DFT results

tetragonal CdAu2O4 (#88) by r2SCAN → shear modulus 50 GPa, Young's modulus 132 GPa
orthorhombic Gd2Ni3B6 (#65) by r2SCAN → shear modulus 143 GPa, Young's modulus 344 GPa
Cs2AuF (Cmcm) by r2SCAN+rVV10 → shear modulus 4.4 GPa, Young's modulus 12.3 GPa
hexagonal Y2CI (#194) by r2SCAN → shear modulus 51.1 GPa, Young's modulus 124 GPa
orthorhombic NaGaTe2 (#33) by r2SCAN+rVV10 → shear modulus 11.5 GPa, Young's modulus 28.8 GPa
monoclinic Sm2CoAlO6 (#14) by r2SCAN+U → shear modulus 114 GPa, Young's modulus 287 GPa
dolomite-type MgCd(CO3)2 (#148) by r2SCAN → shear modulus 52 GPa, Young's modulus 134 GPa
alpha-BeH2 by r2SCAN → shear modulus 26 GPa, Young's modulus 60 GPa
SrLaNi4P4 (P4/nmm) by r2SCAN → shear modulus 47 GPa, Young's modulus 121 GPa
NaLiSiS3 (Cc) by r2SCAN → shear modulus 15 GPa, Young's modulus 39.4 GPa
HgHfO3 (R-3c) by r2SCAN → shear modulus 77 GPa, Young's modulus 204 GPa
cubic CaErMg2 (#225) by r2SCAN → shear modulus 20.4 GPa, Young's modulus 51.7 GPa
tetragonal Zr2Pd2GaBi (#115) by r2SCAN → shear modulus 53 GPa, Young's modulus 140 GPa
LiAuGa (P63/mmc) by r2SCAN → shear modulus 28 GPa, Young's modulus 75 GPa
α-Ga2O3 (#167) by r2SCAN → shear modulus 104 GPa, Young's modulus 271 GPa; vs experimental value: Ga2O3 (R-3c): Young's modulus 283.4 GPa (film, (0001) face, nanoindentation); Ga2O3 (β, C2/m): shear modulus 88 GPa (298 K, Voigt average of measured single-crystal stiffnesses)
BaH(BH4) (F-43m) by r2SCAN+rVV10 → shear modulus 10.9 GPa, Young's modulus 29.3 GPa
trigonal TaBeAl3C4 (#164) by r2SCAN → shear modulus 104.6 GPa, Young's modulus 265 GPa
rock-salt LaN (Fm-3m) by r2SCAN+rVV10 → shear modulus 74 GPa, Young's modulus 187 GPa
Cr3GeC (Cmcm), no spin by r2SCAN → shear modulus 98.9 GPa, Young's modulus 259 GPa
Ca2AcSbO6 (Pc) by r2SCAN → shear modulus 63.8 GPa, Young's modulus 165 GPa
hexagonal Li2O2 (#189) by r2SCAN → shear modulus 47 GPa, Young's modulus 119 GPa
rhombohedral EuTiN2 (#166) by r2SCAN → shear modulus 127.8 GPa, Young's modulus 314 GPa
rhombohedral Zn3In2O6 (#160) by r2SCAN → shear modulus 48 GPa, Young's modulus 130 GPa
double perovskite Ba2CdWO6 (#225) by r2SCAN → shear modulus 61 GPa, Young's modulus 159 GPa